Calculated properties

Formula & Symmetry & Functional & Result & expt. \\
\hline
RbAlSi & P4/nmm, No. 129 & r²SCAN & calculated band gap 0.00 eV & - \\
CdTe, doped with 10^18.7 cm⁻³ Cu, grown at 700 °C with anion share 1 & - & HSE (33% exact exchange) with PBEsol spin-orbit shift & acceptor level 0.100 eV & - \\
Pt$_{13}$Cu$_2$Zn$_5$ & P2/m, No. 10 & r²SCAN & volume 14.4 Å³/atom & - \\
defect chalcopyrite HgIn$_2$Te$_4$ & - & r²SCAN+rVV10 & volume 35.1 Å³/atom & volume 33.81 Å³/atom (diffraction) \\
Ca$_3$Mg$_2$Sb$_2$Te$_2$ & R$\bar{3}$m, No. 166 & r²SCAN & formation energy -1.35 eV/atom & - \\
Tl$_3$TaS$_4$ & I$\bar{4}$3m, No. 217 & HSE & calculated least direct gap 3.27 eV & optical gap 2.6 eV (optical transmittance edge) \\
Cs$_3$KH$_4$ & I$\bar{4}$3m, No. 217 & r²SCAN+rVV10 & density 3.60 g/cm³; energy above competing phases 37 meV/atom; cohesive energy 1.84 eV/atom & - \\
Be$_4$GaAsTe$_4$ & Imm2, No. 44 & r²SCAN+rVV10 & energy above competing phases 16 meV/atom & - \\